First-principles data

At the PET-OMat-S (machine-learned potential) level, PtTi₄Al₅ intermetallic (P4/m, tetragonal) shows a cell volume per atom of 16.0 Å^3/atom.

At the HSE06 level, ordered PtSe₀.₁₂₅S₀.₈₇₅ (P1, triclinic) (+0.8% uniaxial deformation along [010]) shows a cell volume per atom of 17.4 Å^3/atom.

At the r2SCAN level, lanthanum copper oxide (LaCuO₃) (Pm-3m, cubic) shows a cell volume per atom of 11.3 Å^3/atom. When LaCuO3 (P4/mmm) is measured, the volume is 11.59 Å³/atom (diffraction).

According to PBEsol, copper zinc zirconium selenide (Cu₂ZnZrSe₄) (C2, monoclinic) has a cell volume per atom of 22.6 Å^3/atom.

At the r2SCAN level, V4MoIr5 (P4/mmm) shows a cell volume per atom of 13.9 Å^3/atom.

According to PBEsol, Fe6Co5Ni (Immm) has a cell volume per atom of 11.0 Å^3/atom.

According to GFN1-xTB (tight binding), silver chloride (AgCl₃) (R-3m, rhombohedral) has a cell volume per atom of 25.9 Å^3/atom.

At the r2SCAN level, Ni₃Pd₃Ga₂ intermetallic (Pmmm, orthorhombic) shows a cell volume per atom of 13.0 Å^3/atom.

At the r2SCAN level, TiZrCN (R3m) shows a cell volume per atom of 11.2 Å^3/atom.

According to PBEsol, niobium cobalt nickel silicide (Nb₃CoNi₂Si₃) (P3m1, trigonal) has a cell volume per atom of 14.9 Å^3/atom.

At the PET-OMAD-S (machine-learned potential) level, sodium scandium selenide (NaScSe₂) (P6₃/mmc, hexagonal) shows a cell volume per atom of 22.8 Å^3/atom.

According to PBEsol, Ir₂P₅O₁₂ (C2/m, monoclinic) has a cell volume per atom of 13.1 Å^3/atom.

According to PET-OMat-S (machine-learned potential), Nb₂RuCo₃ intermetallic (R-3m, rhombohedral) has a cell volume per atom of 13.4 Å^3/atom.

According to HSE06, MgLa₂SiSe₆ (R-3, rhombohedral) has a cell volume per atom of 24.3 Å^3/atom.

According to PET-OMAD-S (machine-learned potential), ordered Al₁.₅Ga₀.₅Se₃ (Cm, monoclinic) ((001) plane strained biaxially by +3%) has a cell volume per atom of 28.7 Å^3/atom.

According to PBEsol, zirconium tantalum silicide (Zr₃Ta₃Si₄) (Amm2, orthorhombic) has a cell volume per atom of 16.7 Å^3/atom.